Calculated properties

LaOsSi3 (No. 107) by DFT-r2SCAN => mean atomic volume 18.4 Å3/atom
YRhAl5 (No. 123) by vdW-DF3-opt2 => N(E) within ~0.2 eV of EF 0.263 states/eV per atom
Cu3AsSe4 (I-42m), +1.6% uniaxial strain along [001] by DFT-HSE06 => mean atomic volume 21.7 Å3/atom
orthorhombic LaTaO4, under uniaxial strain of +2% in the [010] direction by rev-vdW-DF2 => mean atomic volume 13.8 Å3/atom [measured: unstrained LaTaO4 (Cmc21): volume = 13.72 Å³/atom (diffraction)]
wurtzite BN by r2SCAN+rVV10 => crystal density 3.503 g/cm3, ⟨dNN⟩ 1.559 angstrom, unit-cell parameter a 2.542 angstrom, c-axis lattice parameter 4.205 angstrom, shortest B–X distance (X any atom) 1.559 angstrom [measured: density = 3.48 g/cm³ (wurtzite, 300 K), a = 2.55, c = 4.213 Å (w-BN, 298 K, X-ray structural analysis)]
Pt6CdAg3 (No. 6) by HSE12s => calculated electronic band gap 0.00 eV
W2Co3Cu (No. 166) by DFT-PBEsol => N(E) within ~0.2 eV of EF 1.308 states/eV per atom, electron spin polarization in an energy window around EF -11.74 %, Voigt–Reuss–Hill shear modulus 142.2 GPa, polycrystalline Young's modulus (Hill) 367.2 GPa, elastic tensor component C11 508.5 GPa, elastic tensor component C12 201.5 GPa
CsSiS3 (P-1), +1.5% uniaxial strain along [100] by DFT-PBEsol => lowest optical phonon frequency at Γ (imaginary shown as negative) 50.63 cm-1, direction-averaged optical dielectric constant 4.776, direction-averaged n(0) 2.185